Calculated properties

At the HSE06@PBE level, Bi2Sb2SeTe5 [Cm, #8] (+4.5% uniaxial strain along [010], other dimensions held) (remark: doubtful: the gap is so narrow that the bands may be crossed or inverted) shows a computed minimum direct band gap of 0.132 eV.
According to DFT (LDA), GeSiO4 [C2221, #20] (+1% biaxial strain in the (010) plane) has a computed minimum direct band gap of 4.244 eV.
At the GW (G₀W₀@PBE) level, ZrOS [P3m1, #156] shows a computed minimum direct band gap of 3.503 eV.
At the DFT-HSE06 level, Na2HfMoO6 [R3, #146] shows a computed minimum direct band gap of 3.111 eV.
At the HSE06@PBE level, BaPbSn2O6 [P4/mmm, #123] shows a computed minimum direct band gap of 3.073 eV.
At the HSE06@PBE level, W3MoTe8 [P-6m2, #187] (+3% biaxial strain in the (0001) plane, other dimensions held) shows a computed minimum direct band gap of 1.199 eV.
At the DFT-PBEsol level, a sheet of WSSe shows a computed minimum direct band gap of 1.711 eV.
At the DFT-HSE06 level, ZrTi3O8 [C222, #21] shows a computed minimum direct band gap of 3.731 eV.
According to HSE03, Rb6BiAs [P4/mmm, #123] has a computed minimum direct band gap of 0.414 eV.
According to HSE06@PBE, CaCdS2O8 [Amm2, #38] (+1.2% uniaxial strain along [100]) has a computed minimum direct band gap of 6.010 eV.
At the HSEsol level, AgCuCl2 [P3m1, #156] (at 4 GPa) shows a computed minimum direct band gap of 1.940 eV.
At the PBE0@PBE level, PTaF8 [Cmmm, #65] (at 1.5 GPa) shows a computed minimum direct band gap of 4.735 eV.
According to DFT (LDA), calomel (HgCl) has a computed minimum direct band gap of 2.845 eV.
According to r2SCAN+rVV10, LaN3O6 [R3m, #160] (-3.6% biaxial strain in the (0001) plane) has a computed minimum direct band gap of 2.731 eV.
According to GW (G₀W₀@PBE), B2NP [R3m, #160] (+2% biaxial strain in the (0001) plane) has a computed minimum direct band gap of 2.273 eV.
At the PBE+D3(BJ) level, 2H-GaAs shows a computed minimum direct band gap of 0.425 eV. As measured, GaAs (zincblende, F-43m) has a band gap of 1.43 eV.
According to DFT-HSE06, Cs2LiSbCl6 [P4/mmm, #123] has a computed minimum direct band gap of 0.614 eV.
According to DFT-r2SCAN, SiC [Imm2, #44] has a computed minimum direct band gap of 1.358 eV. In the lab, SiC (3C, F-43m) shows a smallest direct gap of 6.0 eV (298 K).
According to DFT-PBE, SnGe4Te5 [I4/mmm, #139] (at 2 GPa) (remark: doubtful: the gap is so narrow that the bands may be crossed or inverted) has a computed minimum direct band gap of 0.110 eV.
According to PBEsol+D3, Al2SiO5 [Cmcm, #63] has a computed minimum direct band gap of 5.720 eV. In the lab, Al2SiO5 (Pnma) shows a band gap of 9.1 eV (single crystal, XPS valence edge plus core-level electron energy loss onset).
At the DFT (LDA) level, Ga3AlO6 [R3] shows a computed minimum direct band gap of 3.388 eV. When Al0.5Ga1.5O3 (alloy, monoclinic beta, C2/m) is measured, the band gap is 5.15 eV (film, XPS energy loss onset).
At the DFT-PBEsol level, BaTe3 [P-421m, #113] (-1.2% uniaxial strain along [100]) shows a computed minimum direct band gap of 0.722 eV.
According to GW (G₀W₀@PBEsol), cubic ZnS has a computed minimum direct band gap of 3.325 eV. Experiment gives ZnS (F-43m) a band gap of 3.84 eV (β, zincblende).
At the GLLB-SC level, Ga3AlP4 [Amm2, #38] (+1.5% biaxial strain in the (001) plane, other dimensions held) shows a computed minimum direct band gap of 2.553 eV.
At the RPBE level, SrHfCO [R3m, #160] shows a computed minimum direct band gap of 1.035 eV.
At the HSE06@PBE level, PbCdSSe [P3m1, #156] (-0.5% uniaxial strain along [11-20]) shows a computed minimum direct band gap of 1.359 eV.
At the HSE06@PBE level, Bi2Si3O9 [P63/m, #176] shows a computed minimum direct band gap of 4.826 eV.
According to DFT-PBE, β-GaAlO3 [C2/m] (+2.4% biaxial strain in the (010) plane) has a computed minimum direct band gap of 3.054 eV. Experimentally, GaAlO3 (alloy, R-3c) has a band gap of 6.45 eV (film, XPS energy-loss onset).
At the GW (G₀W₀@PBE) level, Ga3AlAs4 [P-4m2] shows a computed minimum direct band gap of 1.460 eV. Measurements on Ga0.75Al0.25As (alloy, F-43m) find a band gap of 1.81 eV (film, 300 K, direct, reflectivity).
At the HSE06@PBE level, SrZrO3 [Cm, #8] (on the lattice of CaZrO3) shows a computed minimum direct band gap of 5.133 eV.
At the vdW-DF-cx level, Zn2SSe [R3m, #160] shows a computed minimum direct band gap of 1.588 eV.
According to GW (G₀W₀@PBEsol), Ge4S2TeSe [Pm] has a computed minimum direct band gap of 1.119 eV.